{"formula": "Al8 As3 P4 Sb1", "sg": "P3m1", "xc": "r2SCANh", "calculated minimum direct band gap [eV]": 1.399}
{"formula": "As3 Ga2 In4 N3", "sg": "P-4m2", "xc": "GGA-PBEsol", "bulk elastic modulus [GPa]": 89}
{"formula": "C8H9NOS", "sg": "P-1", "xc": "DFT-LDA", "remark": "doubtful", "hole effective mass (harmonic mean over directions) [m0]": 3.542}
{"formula": "RbK2Cu3P2", "sg": "R-3m", "xc": "GGA-PBEsol", "mean atomic volume [Å^3/atom]": 22.9}
{"formula": "Heusler NbCo2Al", "xc": "DFT-LDA", "D(E) averaged from about 0.2 eV below to about 0.2 eV above EF [states/eV per atom]": 0.697, "Fermi velocity averaged over the Fermi surface [10⁵ m/s]": 2.317, "electron spin polarization in an energy window around EF [%]": 3.22, "largest single-site spin moment (m_max) [Bohr magnetons]": 0.832, "measured": "ordered moment 0.67 μB (for Co)"}
{"formula": "C8H4Cr2S8P2", "sg": "Cmce", "xc": "LDA+U", "hole effective mass (harmonic mean over directions) [m0]": 1.226}
{"formula": "Li5 O5 P1", "sg": "C2/m", "xc": "r2SCAN meta-GGA", "electron band mass [m0]": 0.81}
{"formula": "Cu2 Ru1 Ta1", "sg": "Pmmn", "xc": "SevenNet-l3i5 (machine-learned potential)", "min. optical phonon freq. at Γ (imag. as negative) [cm⁻¹]": 55.56}
{"formula": "ordered Sn0.5Ge0.5Se", "sg": "Pmn2_1", "case": "+0.5% uniaxial strain along [100]", "xc": "rev-vdW-DF2", "mean atomic volume [Å^3/atom]": 25.5}
{"formula": "H6 La1 Na1 Ru1", "sg": "F-43m", "xc": "WC", "ΔEf [eV/atom]": -0.54}
{"formula": "hexagonal tungsten monocarbide", "sg": "P-6m2", "case": "+1.5% biaxial strain in the (11-20) plane, other dimensions held", "xc": "r2SCAN meta-GGA", "D(E) averaged from about 0.2 eV below to about 0.2 eV above EF [states/eV per atom]": 0.127, "total energy per atom referenced to zero strain [meV per atom]": 14.60, "average in-plane stress (tensile positive) [GPa]": 14.56}
{"formula": "C14H20AgF12N2O2", "sg": "P2/c", "xc": "r2SCAN+D4", "ΔEf [eV/atom]": -0.73}